Simulation summary

Calculations on NiCoO2 (P4/mmm) with r2SCAN (remark: not the ground state; doubtful: it includes the strain energy of another functional's geometry) yield a heat of formation of -1.03 eV/atom. With MACE-MPA-0 (machine-learned potential), we obtain for In3PAsN (Pm) a lowest zone-center optical phonon frequency (negative if imaginary) of 46.08 cm^-1. With PBEsol, we obtain for WMoO6 (P4/mmm) a heat of formation of -2.05 eV/atom. With r2SCAN, we obtain for PbCd4Se5 (C2/m) a heat of formation of -0.67 eV/atom. With SCAN, we obtain for a two-dimensional crystal of ordered Sb2S1.5Se1.5 a valence band maximum below the vacuum level of 5.77 eV. Calculations on LiNbO3-type FeInO3 (biaxially strained by -1% in the (11-20) plane) with PBEsol (remark: not the ground state) yield a net magnetic moment μ of 0.59 μB per atom. With r2SCAN, we obtain for ZrHf5CN5 (Cm) (-2.4% [001] uniaxial strain, lateral dimensions fixed) a mean nearest-neighbor separation of 2.227 Å, a shortest Hf–neighbor distance in the first coordination shell of 2.202 Å and a longest Hf bond length in the first coordination shell of 2.308 Å. Calculations on Sn2FeNaO6 (C2/c) (alternating spin-up and spin-down (001) planes) with HSE06 yield a computed lowest direct bandgap of 3.512 eV and a largest atomic spin magnetic moment of 4.210 μ_B. With PBE, we obtain for Ta2WC3 (Immm) a DOS near E_F (about ±0.2 eV) of 0.363 states/eV per atom. With PBE, we obtain for CuAgO (Cmme) (+2.4% strain applied along the [001] axis) a cell volume per atom of 15.8 Å³ per atom. With MACE-MPA-0 (machine-learned potential), we obtain for ordered InGa0.5Al0.5O3 (Cm) (biaxially strained by +3% in the (001) plane) a cell volume per atom of 12.8 Å³ per atom. Calculations on HfWSiPd (Pmmm) with PBE yield a cell volume per atom of 16.1 Å³ per atom. Calculations on Cu2Ru4Ta3Ti3 (P-3m1) (biaxially strained by -2.4% in the (0001) plane) with r2SCAN (remark: doubtful: the average over energy may be far from the value at the Fermi level itself, and can even change the other way) yield a DOS near E_F (about ±0.4 eV) of 0.494 states/eV per atom. Calculations on Sc2YLaO6 (R32) with r2SCAN yield a harmonic average of the effective mass of holes over crystal directions of 0.843 mₑ. With GFN1-xTB (tight binding), we obtain for gamma-CuBr a CBM effective mass of 0.32 mₑ. Measurements on it find an electron mass of 0.28 m_e (from emission band temperature shift, exciton-electron collision emission). Calculations on Sn2Au3Co3 (R3m) with RPBE yield a DOS near E_F (about ±0.2 eV) of 0.761 states/eV per atom, a spin polarization ratio near the Fermi energy of -49.53 % and a largest atomic spin magnetic moment of 1.635 μ_B. With MACE-MPA-0 (machine-learned potential), we obtain for Co2P (Fm-3m) a heat of formation of -0.56 eV/atom. Measurements on Co2P (Pnma) find a formation enthalpy of -45 kcal/mol (298 K). Calculations on Pb2Co3Fe3C2 (Pmmm) (biaxially strained by +1.5% in the (100) plane) with SevenNet-0 (machine-learned potential) yield a strain-induced change in total energy of 3.461 meV per atom and an average in-plane stress (tensile positive) of 3.010 GPa. With LDA, we obtain for c-BN (biaxially strained by +1% in the (001) plane) a computed lowest direct bandgap of 8.428 eV. In the lab, BN (hexagonal (layered), P63/mmc) shows a smallest direct gap of 6.42 eV (film, 300 K, photocurrent excitation spectroscopy). Calculations on WSSe (P-6m2) with GFN1-xTB (tight binding) yield a lowest zone-center optical phonon frequency (negative if imaginary) of 23.45 cm^-1. With PBE, we obtain for Pd5PtGe2Si (Pm) (-1% strain applied along the [100] axis) a lattice parameter a of 6.575 Å, a b lattice parameter of 3.565 Å, a cell parameter along the c axis of 6.674 Å, a ρ of 10.92 g/cm3, a mean nearest-neighbor separation of 2.496 Å and a shortest Si–neighbor distance in the first coordination shell of 2.465 Å. Calculations on DyPt2Si2 (P4/nmm) with PBEsol (remark: doubtful) yield a DOS near E_F (about ±0.2 eV) of 1.601 states/eV per atom and a spin polarization ratio near the Fermi energy of -73.01 %. With r2SCAN, we obtain for ZrPdSi4 (Amm2) a DOS near E_F (about ±0.2 eV) of 0.483 states/eV per atom. Calculations on ordered Hf0.4Zr0.6O2 (R-3m) with mBJ yield a harmonic average of the effective mass of holes over crystal directions of 0.778 mₑ. With SevenNet-l3i5 (machine-learned potential), we obtain for Ru2LaNaO6 (P4/mmm) a cell volume per atom of 12.4 Å³ per atom. With r²SCAN+SOC, we obtain for ScTe (Fm-3m) a cell volume per atom of 25.5 Å³ per atom. In experiments on ScTe (P63/mmc), the volume is 24.71 Å³/atom (293 K, diffraction). With rev-vdW-DF2, we obtain for GeBi4Te7 (P-3m1) (+4.5% shear deformation between [11-20] and [1-100]) (remark: doubtful: the gap is so narrow that the bands may be inverted) a CBM effective mass of 0.11 mₑ. As measured, GeBi4Te7 (P-3m1) has an electron mass of 0.27 m_e (298 K, conductivity mass, strongly degenerate n-type, plasma-edge reflectivity). With PBE+D3(BJ), we obtain for SnHfO4 (P-3m1) ((0001)-plane biaxial strain: +2%, cell clamped out of plane) a strain-induced change in total energy of 12.90 meV per atom and an average in-plane stress (tensile positive) of 7.546 GPa. With r2SCAN, we obtain for a two-dimensional crystal of ZnGeBr6 an E_vac − E_CBM of 5.39 eV. Calculations on Ni4Pd2PtFe (P4mm) with r2SCAN yield a cell volume per atom of 12.5 Å³ per atom. With PBE, we obtain for HfGeO4 (P-4m2) (at 20 GPa) a cell volume per atom of 9.8 Å³ per atom. Measurements on HfGeO4 (I41/a) at ambient pressure find a volume of 10.34 Å³/atom (diffraction). Calculations on In3Ga2AlN6 (P3m1) with r2SCAN yield an elastic stiffness constant C13 of 98.55 GPa, an elastic stiffness constant C33 of 326.8 GPa, an elastic stiffness constant C44 of 60.33 GPa, a Hill-averaged Poisson ratio of 0.301, a hardness (Vickers, empirical estimate) of 11.28 GPa and a longitudinal sound velocity v_l (polycrystalline) of 6.511 km/s.